Simulation summary

Compound  Symmetry  Case  experiment  Method  Remark  Result
wurtzite GaN with Sr on 4.17% of the cation sites and Ti on 4.17% of the cation sites  -  stress-free, one quasi-random Ga44Sr2Ti2N48 cell  -  DFT (LDA)  not checked against measurements  a-axis length 3.189 Å; c lattice parameter 5.172 Å
perovskite SrHfO3  -  (001) film at +3% biaxial strain, space group Pnma, pseudocubic axes a ≤ b  -  r2SCAN+rVV10  not checked against measurements  unit-cell dimension a 4.198 Å; unit-cell edge length b 4.198 Å; unit cell parameter c 4.006 Å; unit-cell volume per formula unit (V/Z) 70.59 Å^3; mean metal–anion–metal bridging angle between octahedra 159.1 °
CsCl-type RuGa  -  -  a = 3.01 Å (CsCl type)  DFT-r2SCAN  -  unit cell dimension a 2.998 Å
CoAs2  Pnnm  axes c < a < b  -  DFT-r2SCAN  -  unit cell dimension a 5.069 Å; cell parameter along the b axis 5.859 Å; unit-cell parameter c 3.102 Å
anatase TiO₂ with 1 Ti replaced by Sn in a supercell of 8 formula units  -  (001) thin film, 0% in-plane biaxial strain, P4̄2m, ideal anatase cell setting with a ≤ b  -  DFT (LDA)  not checked against measurements  unit-cell dimension a 3.758 Å; unit-cell edge length b 3.758 Å; unit cell parameter c 9.667 Å; unit-cell volume per formula unit (V/Z) 34.13 Å^3
orthorhombic Pca2₁ HfO₂  -  (011) epitaxial film, in-plane biaxial strain +2%  -  r2SCAN+rVV10  not checked against measurements  a-axis length 5.336 Å; cell parameter b 5.024 Å; c lattice parameter 5.063 Å
wurtzite AlN with Zn on 8.33% of the cation sites and Hf on 8.33% of the cation sites  -  (0001) film at -1% biaxial strain, one quasi-random Al40Zn4Hf4N48 cell  -  r2SCAN+rVV10  not checked against measurements  a-axis length 3.130 Å; c lattice parameter 5.042 Å
perovskite SrTiO₃ supercell of 4 formula units with 1 Ti replaced by Y and another 1 by Ta  -  most stable configuration found, fully relaxed, P1 symmetry, pseudocubic a ≤ b ≤ c  -  r2SCAN+rVV10  not checked against measurements  unit-cell dimension a 4.012 Å; unit-cell edge length b 4.020 Å; unit cell parameter c 4.030 Å; unit-cell volume per formula unit (V/Z) 64.99 Å^3; mean metal–anion–metal bridging angle between octahedra 160.8 °; max(abs(α − 90°), abs(β − 90°), abs(γ − 90°)) 0.3 °
cubic Sr-Ir-Sn compound Sr₃Ir₄Sn₄  I4̄3m, No. 217  -  a = 8.079 Å (X-ray diffraction of powder and single crystal)  DFT-r2SCAN  -  unit cell dimension a 8.113 Å
tetragonal LuCuSb₂ (lutetium copper antimonide)  P4/nmm, No. 129  -  -  DFT-r2SCAN  -  unit cell dimension a 4.239 Å; unit-cell parameter c 9.778 Å
h-BN-like layered hexagonal AlN (layers held flat)  -  lattice-matched in plane to wurtzite (0001), biaxially strained by -2%  -  DFT (LDA)  not checked against measurements  a-axis length 3.027 Å; c lattice parameter 4.448 Å
h-BN-like AlN with 33.3% Sc substitution on the cation sublattice, layers constrained to be planar  -  in-plane cell vectors of the wurtzite phase's (0001) plane scaled by +2% biaxial strain, one special quasi-random Al₃₂Sc₁₆N₄₈ cell  -  DFT (LDA)  not checked against measurements  a-axis length 3.310 Å; c lattice parameter 4.329 Å
perovskite KNbO3  -  (001) film at -2% biaxial strain, space group P4mm, pseudocubic axes a ≤ b  -  DFT-PBEsol  not checked against measurements  unit-cell dimension a 3.925 Å; unit-cell edge length b 3.925 Å; unit cell parameter c 4.123 Å; unit-cell volume per formula unit (V/Z) 63.50 Å^3; mean metal–anion–metal bridging angle between octahedra 172.1 °
wurtzite GaN co-doped with Mg (12.5% of cation sites) and Ti (12.5% of cation sites)  -  stress-free, Ga₃₆Mg₆Ti₆N₄₈ SQS supercell, one configuration  -  DFT-HSE06  not checked against measurements  a-axis length 3.224 Å; c lattice parameter 5.175 Å
polar orthorhombic (Pca21) ZrO₂ with Sr on 3.12% of the cation sites and compensating vacancies on 1.56% of the O sites  -  (111) film, equibiaxial strain -2%, one SQS realization, cell contents Zr₃₁SrO₆₃  -  DFT-r2SCAN  not checked against measurements  a-axis length 5.251 Å; cell parameter b 5.042 Å; c lattice parameter 5.089 Å
a (001) superlattice of rock-salt MgO and BeO  -  2 and 2 cation planes in turn, stress-free, space group P4/nmm, pseudocubic axes a ≤ b  -  r2SCAN+rVV10  not checked against measurements; the rock-salt cell is probably only metastable; the structure is a saddle, not a minimum  unit-cell dimension a 4.054 Å; unit-cell edge length b 4.054 Å; unit cell parameter c 3.773 Å; unit-cell volume per formula unit (V/Z) 15.50 Å^3
Y-substituted wurtzite GaN (8.33% cation-site substitution)  -  (0001) film, equibiaxial strain +2%, one SQS realization, cell contents Ga₄₄Y₄N₄₈  -  DFT (LDA)  not checked against measurements  a-axis length 3.270 Å; c lattice parameter 5.104 Å
anatase TiO2 with 4 interstitial H and 1 Ti vacancy in 16 formula units  -  lowest-energy configuration found, relaxed to zero stress, space group P4̄, parent anatase axes with a ≤ b  -  r2SCAN+rVV10  not checked against measurements  unit-cell dimension a 3.773 Å; unit-cell edge length b 3.773 Å; unit cell parameter c 9.562 Å; unit-cell volume per formula unit (V/Z) 34.03 Å^3
anatase TiO2 with 1 Sr for Ti and 1 O vacancy in 12 formula units  -  lowest arrangement found, stress-free, space group P1, the ideal anatase cell's axes a ≤ b  -  DFT-PBEsol  not checked against measurements; the anatase cell is partly reconstructed  unit-cell dimension a 3.497 Å; unit-cell edge length b 3.711 Å; unit cell parameter c 10.804 Å; unit-cell volume per formula unit (V/Z) 35.01 Å^3; max(abs(α − 90°), abs(β − 90°), abs(γ − 90°)) 3.0 °
hexagonal Zr₂Ni₁₂P₇ (zirconium nickel phosphide)  P6̄, No. 174  -  a = 8.994, c = 3.575 Å (diffraction)  DFT-r2SCAN  -  unit cell dimension a 8.936 Å; unit-cell parameter c 3.570 Å
polar orthorhombic (Pca21) Hf₀.₅Zr₀.₅O₂ with Ba on 3.12% of the cation sites and compensating vacancies on 1.56% of the O sites  -  (001) film, equibiaxial strain -3%, one SQS realization, cell contents Zr₁₆Hf₁₅BaO₆₃  -  DFT (LDA)  not checked against measurements  a-axis length 5.061 Å; cell parameter b 4.849 Å; c lattice parameter 5.152 Å
rutile cell of 8 TiO₂ formula units with 2 Ti replaced with Al and 1 O atom removed  -  (001) epilayer, +2% biaxial strain, most stable atomic arrangement identified, sp. gr. Cm, ideal rutile crystal axes chosen so that a ≤ b  -  DFT (LDA)  not checked against measurements  unit-cell dimension a 4.594 Å; unit-cell edge length b 4.594 Å; unit cell parameter c 2.891 Å; unit-cell volume per formula unit (V/Z) 30.50 Å^3; max(abs(α − 90°), abs(β − 90°), abs(γ − 90°)) 1.7 °
trigonal CaAl₂Ge₂ (calcium aluminum germanide)  P3̄m1, No. 164  -  a = 4.176, c = 7.177 Å (293 K, diffraction)  DFT-r2SCAN  -  unit cell dimension a 4.170 Å; unit-cell parameter c 7.150 Å
h-BN-like GaN with 33.3% La substitution on the cation sublattice, layers constrained to be planar  -  in-plane cell vectors of the wurtzite phase's (0001) plane scaled by +3% biaxial strain, one special quasi-random Ga₃₂La₁₆N₄₈ cell  -  r2SCAN+rVV10  not checked against measurements  a-axis length 3.534 Å; c lattice parameter 5.483 Å